* GeSi3O8 in P3, No. 143, at p = 1.5 GPa: r2SCAN cell length a 4.972 Å, c 8.712 Å, ρ 2.536 g/cc, mean nearest-neighbour distance 1.615 Å, minimum first-shell distance around Si 1.597 Å, longest Si bond length in the first coordination shell 1.618 Å
* α-Si3N4: PBE electron band mass 0.71 m_0 [lab value: Si3N4 (amorphous): electron mass = 0.5 m_e (film, approximate value)]
* wolframite-type ScTaO4 in P2/c, No. 13, -1.5% (001) biaxial strain: PBEsol cell length a 4.725 Å, lattice constant b 5.585 Å, c 5.159 Å, ρ 7.074 g/cc, mean nearest-neighbour distance 1.946 Å, minimum first-shell distance around Sc 2.058 Å
* GaScN2 in P3m1, No. 156, constrained to the GaAlN2 lattice: r2SCAN (remark: without LO-TO splitting) top zone-centre optical mode 781 cm-1
* NbRu2Mo in P4mm, No. 99: PBEsol theoretical electronic band gap 0.0 eV
* CsCl-type RbBr in Pm-3m, No. 221, [110] axis strained uniaxially by +2.25%: PBEsol elastic strain energy 0.966 meV/atom, stress along the uniaxial loading direction (positive for tension) 0.455 GPa
* WSe2, isolated sheet: PBEsol E_vac − E_VBM 5.1 eV
* CsLaBi2O7 in P4/mmm, No. 123, constrained to the CsLaNb2O7 lattice: PBE (remark: doubtful) N(E) within ~0.4 eV of EF 0.081 states/eV per atom
* SnMgGe2N4 in Cm, -2.4% biaxial strain in the (001) plane: PBEsol reciprocal of the direction-averaged inverse hole effective mass 0.744 m_0, elastic strain energy 10.94 meV/atom, mean in-plane stress (negative in compression) -5.514 GPa
* VReS2Te2 in P-6m2, No. 187, at p = 1 GPa: r²SCAN+rVV10 magnetic moment per atom 0.2 μB per atom
* LaGa2 in P6/mmm, No. 191: PBE+D3 volume 24 Å³ per atom [lab value: volume = 23.71 Å³/atom (diffraction)]
* Mg6ZnS7 in I-4m2, No. 119: MACE-MPA-0 (machine-learned potential) lowest zone-center optical phonon frequency (negative if imaginary) 51.57 cm-1
* TiO2 in Fd-3m, No. 227, [001] axis strained uniaxially by -2.4%: GW (G₀W₀@PBE) theoretical electronic band gap 5.3 eV [lab value: unstrained TiO2 (anatase, I41/amd): band gap = 3.2 eV (bulk value)]
* fcc Ni: PBE elastic stiffness coefficient c12 159.5 GPa, elastic stiffness coefficient c44 131.0 GPa, largest atomic spin magnetic moment 0.717 μB [lab value: C12 = 147.3 GPa (cubic, single crystal, 298 K), C44 = 118.5 GPa (single crystal, 298 K, demagnetised), ordered moment = 0.62 μB (for Ni, neutron scattering)]
* Ga2S2Te in I41md, No. 109: HSE06@PBE theoretical electronic band gap 2.9 eV
* Zn2SnGeO6 in R3, No. 146, -2.4% (0001) biaxial strain: PET-OMat-S (machine-learned potential) volume 11 Å³ per atom
* Mn3GaN in Pm-3m, No. 221: PBE N(E) within ~0.2 eV of EF 0.675 states/eV per atom, degree of spin polarisation around EF -30.26 %, largest atomic spin magnetic moment 0.887 μB [lab value: ordered moment = 2.34 μB (cubic, for Mn, 4.2 K)]
* InSe in R3m, No. 160, +0.75% (0001) biaxial strain: LDA (remark: doubtful: the gap is so narrow that the bands may be crossed or inverted) theoretical minimum vertical band gap 0.087 eV [lab value: unstrained InSe (rhombohedral, R3m): smallest direct gap = 1.35 eV]
* Hg8S5Se3 in P3m1, No. 156: PET-OMat-S (machine-learned potential) volume 28 Å³ per atom
* GeSiO4 in C2, No. 5, +1.5% (001) biaxial strain: PBE volume 17 Å³ per atom
* ScB2N3 in Fmm2, No. 42: r²SCAN+rVV10 electron band mass 0.53 m_0
* ScGaAl4N6 in Cm, No. 8: PET-OMAD-S+D3(BJ) (machine-learned potential) volume 11 Å³ per atom
* Ge2Ga2Te5 in R3m, No. 160, -0.75% (0001) biaxial strain: LDA volume 26 Å³ per atom
* CdMgTe2 in P3m1, No. 156: optB88-vdW electron band mass 0.09 m_0